Calculated properties

crystal  space group  system  method  remark  result  observed
In3Al4N7  Imm2  neutral N vacancy (next to 3 Al and 1 In), 28-atom cell  r2SCAN  -  calculated widest gap in the density of states around E_F 1.219 eV; calculated occupied-unoccupied gap 0.000 eV  -
WMoSeTe3  P-6m2  -  vdW-DF-cx  -  calculated widest gap in the density of states around E_F 0.363 eV; calculated occupied-unoccupied gap 0.363 eV  -
KY2MnO5  Immm  -  HISS  -  cell volume per atom 13.3 Å^3/atom  -
ZrS₂I₂  #2  atomically thin sheet, 1 layer  HSE06+D3  -  average nearest-neighbor distance 2.511 Å; z_max − z_min of the atomic positions 3.953 Å; lattice parameter a 7.299 Å; unit-cell edge length b 12.37 Å  -
(0001) IrZn₂Ge surface  #194  12.3 Å film  HSE06  -  calculated band gap 0.00 eV  -
WMn₂  #227  point defect Ti_Mn, 1 in 16  r2SCAN  -  substitution energy 0.11 eV  -
(0 0 1) Co₃Si surface  #63  7.3 Å film  r2SCAN  -  surface energy per unit area 2.37 J/m^2  -
In₂B₂PSb₃  #115  -  MS2  -  N(E) within ~0.4 eV of E_F 0.099 states/eV per atom  -
Ti2Ga  Cmcm  -  LDA  -  N(E) within ~0.2 eV of E_F 1.085 states/eV per atom  -
LiSrSb  P4/nmm  -  PET-MAD-S 1.6 (machine-learned potential)  -  cell volume per atom 27.7 Å^3/atom  LiSrSb (Pnma): volume = 27.29 Å³/atom (diffraction)
Co2GaSn3  Fmm2  -  AM05  doubtful: it includes the strain energy of another functional's geometry  CoSn₂–CoGa₂ mixing energy (I4/mcm endmembers as reference) 37.39 meV atom⁻¹  -
(1 0 0) Hf₂WSi₂ surface  #127  13.2 Å film  r²SCAN+SOC  doubtful: it includes the strain energy of another functional's geometry  surface energy per unit area 2.77 J/m^2  -